Computed values

Q: What does PET-OMAD-S+D3(BJ) (machine-learned potential) give for 2H-silver indium oxide (biaxially strained by -3% in the (0001) plane)?
A: The average volume per atom is 13.7 Å³ per atom.
As measured, unstrained AgInO2 (R-3m) has a volume of 14.63 Å³/atom (diffraction).

Q: What does DFT (PBEsol) give for PbTeO3 (space group P21/m) (-1% uniaxial strain along [010])?
A: The average volume per atom is 17.0 Å³ per atom.
Experiment gives unstrained PbTeO3 (C2/c) a volume of 17.46 Å³/atom (295 K, diffraction).

Task: estimate the PET-OMat-S (machine-learned potential) result for TiLi2Al (space group Fm-3m).
Answer: bulk modulus B0 53 GPa

Task: estimate the DFT-LDA result for AuCoNbY (space group Amm2, no. 38) (remark: doubtful: it includes the strain energy of another functional's geometry).
Answer: E_form -0.17 eV per atom

Q: What does vdW-DF-cx give for 39R-silicon carbide (space group R3m, no. 160) (biaxially strained by +4.5% in the (0001) plane)?
A: The theoretical energy gap is 1.49 eV.
When unstrained SiC (6H, P63mc) is measured, the band gap is 3.0 eV (298 K).

Q: What does DFT-LDA give for ordered MgS0.5Se0.25Te0.25 (space group P3m1, no. 156)?
A: The average volume per atom is 25.7 Å³ per atom.

Task: estimate the SevenNet-0+D3(BJ) (machine-learned potential) result for ordered CuIn0.5Al0.5O2 (space group P-3m1, no. 164) (biaxially strained by -1.6% in the (0001) plane).
Answer: total energy per atom referenced to zero strain 4.001 meV atom⁻¹ and mean in-plane stress (negative in compression) -3.500 GPa

Q: What does HSE06@PBE give for AuYO2 (space group P63/mmc, no. 194)?
A: The theoretical direct gap Eg,dir is 3.533 eV.

Q: What does r2SCAN+rVV10 give for Ni2Pt2Pd (space group Imm2, no. 44) (remark: doubtful: it includes the strain energy of another functional's geometry)?
A: The E_form is -0.03 eV per atom.

Q: What does PET-OMAD-S (machine-learned potential) give for Zr3Ge3N8 (space group R3, no. 146) (remark: without LO-TO splitting)?
A: The highest-frequency Γ mode without LO–TO splitting is 790 cm⁻¹.

Task: estimate the optB88-vdW result for rock-salt HfN (space group Fm-3m).
Answer: N(E) within ~0.2 eV of EF 0.314 states/eV per atom, ⟨vF⟩ 10.61 10⁵ m/s, G_Hill 156.6 GPa, E_VRH 395.4 GPa, C11 606.1 GPa and C12 112.9 GPa
Experiment gives HfN (Fm-3m) a shear modulus of 141 GPa (isotropic average), a Young's modulus of 498 GPa (rock salt, orientation average from single-crystal elastic constants), a C11 of 679 GPa (rock salt) and a C12 of 119 GPa (295 K, neutron scattering).

Task: estimate the DFT (PBEsol) result for Al2TlKF8 (space group Cmmm, no. 65) (biaxially strained by +1% in the (001) plane).
Answer: hole conductivity effective mass (directional harmonic mean) 1.422 m₀, total energy per atom referenced to zero strain 0.636 meV atom⁻¹ and mean in-plane stress (negative in compression) 1.259 GPa

Task: estimate the r2SCAN+SOC result for rutile WO2 (space group P42/mnm) (-2% biaxial strain in the (110) plane).
Answer: N(E) within ~0.2 eV of EF 0.206 states/eV per atom

Q: What does DFT (PBEsol) give for ordered Hf0.75Zr0.25O2 (space group Amm2, no. 38)?
A: The average volume per atom is 10.9 Å³ per atom.

Q: What does DFT (PBE) give for PbCdSeTe (space group P3m1) (remark: doubtful)?
A: The average ε∞ is 8.191 and the mean long-wavelength refractive index is 2.862.

Q: What does HSE06@PBE give for CdSnO2 (space group P4mm)?
A: The theoretical direct gap Eg,dir is 1.407 eV.